At the r²SCAN level, CuAlTe2 (R3m) shows a calculated E_gap of 0.00 eV. As measured, CuAlTe2 (I-42d) has a band gap of 2.06 eV.

According to MACE-MPA-0 (machine-learned potential), ordered Cd0.25Mg0.75O (Pmm2) has a modulus of rigidity (Hill average) of 37.90 GPa, a Hill Young's modulus EH of 100.5 GPa, a Poisson's ratio (Voigt–Reuss–Hill average) of 0.326, a polycrystalline longitudinal sound velocity of 6.135 km/s, a polycrystalline transverse sound velocity of 3.116 km/s and a θD from elastic constants of 439.3 K.

According to rev-vdW-DF2, Hf2Pt2S3Se5 (P3m1) (P = 4 GPa) has an average volume per atom of 20.4 A^3/atom.

At the PET-MAD-S 1.6 (machine-learned potential) level, LaAlS3 (R-3c) (uniaxial [1-100] strain of +1.5%) shows an average volume per atom of 20.7 A^3/atom.

According to PET-OMAD-S (machine-learned potential), ordered Sr0.5Ca0.5Se2 (P4/nbm) has a B0 of 48 GPa.

According to GGA-PBEsol, K2BaMnV2O8 (P-3m1) has a highest spin magnetic moment among all atomic sites of 3.956 Bohr magnetons.

At the r²SCAN-L level, pyrochlore Ca2Ru2O7 shows a density of states N(E) averaged over approximately EF ± 0.4 eV of 0.702 states/eV per atom.

At the r²SCAN level, Ge5SSe3Te (R3m) shows an E_f of -0.13 eV/atom.

According to DFT-LDA, RuIr3Co4 (C2/m) (magnetic ordering: 120° spiral) (remark: doubtful) has an E − E(parallel-spin start) of 29.67 meV per Co atom.

At the HSE06+D3 level, VPO5 (P4/nmm) shows a threshold energy for strong absorption (10 per micrometer) of 3.696 eV, a R at 589 nm of 10.81 %, an optical constant n at 589 nm of 1.980, a k at 589 nm of 0.000, an optical constant n at 193 nm of 2.161 and a k at 193 nm of 0.833.

According to GGA-PBEsol, Ti5Pt (C2/m) has a D_calc of 7.563 g/cm3, an average nearest-neighbor distance of 2.704 Å, a lattice parameter a of 10.01 Å, a unit-cell edge length b of 3.104 Å, a c lattice constant of 6.521 Å and an interaxial angle β in the conventional cell of 109.7 degrees.

According to HSE, Ta2Se3 (P2_1/m) (+3% (001) biaxial strain, out-of-plane dimension fixed) has a calculated E_gap of 0.00 eV.